crystal & symmetry & case & method & remark & result & experiment \\
\hline
orthorhombic NbMo₅IrPt & #25 & - & r²SCAN & - & average volume per atom 15.7 Å3/atom & - \\
C16 Zr₂Rh & - & -1.5% equibiaxial strain in (001) & PBEsol & - & near-Fermi-level density of states (DOS, window half-width ≈ 0.2 eV) 1.293 states/eV per atom; strain energy per atom 6.289 meV atom⁻¹; average of the two in-plane principal stresses (tension taken as positive) -3.759 GPa & - \\
trigonal molybdenum sulfide selenide (MoSeS) & #164 & - & r2SCAN+D3(BJ) & - & formation energy per atom -0.89 eV atom⁻¹ & - \\
trigonal BaSr₂Ti₃O₉ & #164 & - & PBEsol & doubtful & hole effective mass (harmonic mean over directions) 1.126 m₀ & - \\
monoclinic lead sulfite (PbSO₃) & #11 & -1% [001] uniaxial strain & PBEsol & - & unit-cell parameter a 4.481 Å; lattice constant b 5.327 Å; unit cell dimension c 6.240 Å; volumetric mass density 6.640 g/cm³; mean nearest-neighbour (NN) spacing 1.749 Å; minimum first-shell coordination distance d_min of S 1.538 Å & PbSO3 (P21/m): a = 4.505, b = 5.333, c = 6.405 Å (X-ray diffraction, on the paper's own axes); unstrained PbSO3 (scotlandite, monoclinic, P21/m): density 6.4 g/cm³ (calculated from X-ray cell) \\
PtCuGa & F-43m & - & PBEsol & - & formation energy per atom -0.10 eV atom⁻¹ & - \\
monoclinic IrNiGeSi & #11 & - & PBE & - & avg. NN distance at the Ir site (6 neighbors) 2.478 Å & - \\
hexagonal Be₅Zn & #191 & keeping the Be₅Sc lattice & PET-OMAD-S (machine-learned potential) & - & compression modulus 69 GPa & - \\
monoclinic Li₆BiAsO₈ & #3 & - & PBEsol & - & effective mass of electrons 0.68 m₀ & - \\
L12 Ni₃Fe & #221 & - & PBEsol & doubtful & average Fermi velocity 3.199 10⁵ m/s & - \\
NaSbSeTe & P3m1 & - & mBJ & - & hole effective mass (harmonic mean over directions) 0.128 m₀ & - \\
orthorhombic Mg₂TlAlI₈ & #65 & - & PBEsol & - & hole effective mass (harmonic mean over directions) 0.455 m₀ & - \\
L10 PdAu & - & - & SCAN & - & calculated Eg 0.00 eV & - \\
cubic W₇Mo & #200 & - & TPSS & - & near-Fermi-level density of states (DOS, window half-width ≈ 0.2 eV) 0.320 states/eV per atom & - \\
Zn2Sc3AlO8 & R-3m & - & PBEsol & - & volumetric mass density 4.465 g/cm³; mean nearest-neighbour (NN) spacing 1.983 Å; unit-cell parameter a 6.092 Å; unit cell dimension c 14.60 Å; avg. NN distance at the Sc site (6 neighbors) 2.085 Å & - \\
AlW2 & Fmmm & - & PBEsol & - & volumetric mass density 14.24 g/cm³; mean nearest-neighbour (NN) spacing 2.679 Å; unit-cell parameter a 3.151 Å; lattice constant b 4.477 Å; unit cell dimension c 13.05 Å; avg. NN distance at the Al site (8 neighbors) 2.708 Å & - \\
tetragonal In₂AlSb₃ & #119 & +0.5% equibiaxial strain in (001) & PET-OMat-S (machine-learned potential) & - & average volume per atom 34.4 Å3/atom & - \\
hexagonal Zr₃V₂GaSn₃ & #193 & - & PBE & - & average volume per atom 19.5 Å3/atom & - \\
tetragonal Mn₃Co₂Ni & #123 & - & PBE & - & unit-cell parameter a 2.883 Å; unit cell dimension c 8.619 Å; volumetric mass density 7.911 g/cm³; mean nearest-neighbour (NN) spacing 2.488 Å; minimum first-shell coordination distance d_min of Ni 2.517 Å; maximum distance from Ni to its first-shell neighbors 2.517 Å & - \\
4H-silver & - & ε_biax = +2.4% in the (0001) plane, all other strains zero & vdW-DF-cx & - & near-Fermi-level density of states (DOS, window half-width ≈ 0.2 eV) 0.274 states/eV per atom; average Fermi velocity 13.72 10⁵ m/s; average of the two in-plane principal stresses (tension taken as positive) 5.458 GPa & - \\
trigonal HfZrTiN₃ & #156 & +0.5% equibiaxial strain in (0001) & vdW-DF-C09 & - & near-Fermi-level density of states (DOS, window half-width ≈ 0.2 eV) 0.334 states/eV per atom & - \\
orthorhombic Ba₂AgSi₃ & #70 & +2.4% [001] uniaxial strain & PBE & - & unit-cell parameter a 8.610 Å; lattice constant b 14.93 Å; unit cell dimension c 20.32 Å; volumetric mass density 4.747 g/cm³; mean nearest-neighbour (NN) spacing 2.782 Å; minimum first-shell coordination distance d_min of Ba 3.413 Å & Ba2AgSi3 (Fddd): a = 8.613, b = 14.927, c = 19.639 Å (on the paper's own axes) \\
trigonal WSnS₄ & #156 & - & rev-vdW-DF2 & - & near-Fermi-level density of states (DOS, window half-width ≈ 0.2 eV) 0.230 states/eV per atom & - \\
trigonal Zr₂N₂S & #164 & -2.4% equibiaxial strain in (11-20) & PET-OMat-S+D3(BJ) (machine-learned potential) & without LO-TO splitting & ω_max(Γ) 603 cm⁻¹ & - \\